Q: What does DFT (r2SCAN) give for monoclinic La4Ga3IrO12 (lanthanum gallium iridium oxide) (No. 14)?
A: The calculated band gap is 2.8 eV.

Q: What does HSE06+D3 give for tetragonal ordered Mg0.8Cd0.2Te (No. 119)?
A: The calculated band gap is 3.0 eV.

Q: What does r2SCAN+rVV10 give for trigonal CsNi3Ge3 (cesium nickel germanide) (No. 164)?
A: The calculated band gap is 0.0 eV.

Task: estimate the hybrid DFT (HSE06) result for monoclinic AgIn8Ga7Al16O48 (No. 3) (spin-paired calculation).
Answer: calculated band gap 1.4 eV

Task: estimate the DD-r2SCANH with spin-orbit coupling result for spinel Lu2CdSe4.
Answer: calculated band gap 1.8 eV

Q: What does DFT (r2SCAN) give for TmYBi2 (R-3m) (remark: 4f levels left out)?
A: The calculated band gap is 0.0 eV.

Q: What does hybrid DFT (HSE06) give for NaLiSi10O21 (P-1)?
A: The calculated band gap is 6.2 eV.

Q: What does DD-RSH-CAM with spin-orbit coupling give for rhombohedral Y2BiScO6 (yttrium bismuth scandium oxide) (No. 148)?
A: The calculated band gap is 4.8 eV.

Task: estimate the hybrid DFT (HSE06) result for tetragonal Sr4As2O (No. 139).
Answer: calculated band gap 1.8 eV

Q: What does DFT-PBEsol give for tetragonal Mg3Rh4Pd2Ga2Sb (No. 139)?
A: The calculated band gap is 0.0 eV.

Q: What does hybrid DFT (HSE06) give for orthorhombic Zn3SeS2 (No. 44)?
A: The calculated band gap is 2.9 eV.

Task: estimate the hybrid DFT (HSE06) result for monoclinic Ac2Mo3O12 (actinium molybdenum oxide) (No. 15).
Answer: calculated band gap 5.2 eV

Task: estimate the hybrid DFT (HSE06) result for tetragonal ordered PtSe0.5S0.5 (No. 115).
Answer: calculated band gap 1.4 eV

Q: What does DFT (r2SCAN) give for rhombohedral KLa12Sn2VO24 (No. 146)?
A: The calculated band gap is 1.1 eV.

Task: estimate the GW (G₀W₀@r2SCAN) result for BeSiP2 (I-42d) (start: r²SCAN).
Answer: calculated band gap 2.2 eV

Q: What does DFT (r2SCAN) give for hexagonal Zr3C2Te (No. 194)?
A: The calculated band gap is 0.0 eV.

Task: estimate the hybrid DFT (HSE06) result for orthorhombic KSr2YTe4 (potassium strontium yttrium telluride) (No. 65).
Answer: calculated band gap 2.2 eV

Q: What does hybrid DFT (HSE06) give for rhombohedral BaHf(BO3)2 (No. 148)?
A: The calculated band gap is 6.6 eV.

Task: estimate the hybrid DFT (HSE06) result for rhombohedral indium oxide.
Answer: calculated band gap 2.8 eV
Measurements on In2O3 (R-3c) find an optical gap of 3.7 eV (corundum (α)).

Task: estimate the hybrid DFT (HSE06) result for orthorhombic Ag3AsSe4 (No. 31).
Answer: calculated band gap 0.9 eV

Task: estimate the hybrid DFT (HSE06) result for TlGeAsO6 (P312).
Answer: calculated band gap 2.4 eV

Task: estimate the DD-r2SCANH with spin-orbit coupling result for MgZnO2 (Pna21).
Answer: calculated band gap 5.4 eV
Experiment gives MgZnO2 (alloy, P63mc) a band gap of 4.5 eV (film).

Task: estimate the DD-RSH-CAM with spin-orbit coupling result for NaLaTi2O6 (Pmc21).
Answer: calculated band gap 4.9 eV

Task: estimate the hybrid DFT (HSE06) result for Ag2ZnSiSe4 (I-4).
Answer: calculated band gap 2.0 eV

Task: estimate the hybrid DFT (HSE06) result for Ba5Al12SnO24 (P3).
Answer: calculated band gap 5.3 eV

Task: estimate the hybrid DFT (HSE06) result for orthorhombic BaCuInS3 (barium copper indium sulfide) (No. 33).
Answer: calculated band gap 2.0 eV

Q: What does hybrid DFT (HSE06) give for tetragonal K4CaUSi4O14 (No. 118)?
A: The calculated band gap is 4.2 eV.

Q: What does hybrid DFT (HSE06) give for Cu2Al2Te3Se (P2221)?
A: The calculated band gap is 2.1 eV.

Q: What does DFT (r2SCAN) give for rhombohedral Yb6Nb13C18 (ytterbium niobium carbide) (No. 148)?
A: The calculated band gap is 0.0 eV.

Task: estimate the hybrid DFT (HSE06) result for rhombohedral K2HF (No. 166).
Answer: calculated band gap 4.7 eV

Task: estimate the hybrid DFT (HSE06) result for triclinic In7SiCAs7S32 (No. 1).
Answer: calculated band gap 2.5 eV

Task: estimate the optB88-vdW result for rhombohedral ScAl2Te4 (scandium aluminum telluride) (No. 166).
Answer: calculated band gap 0.0 eV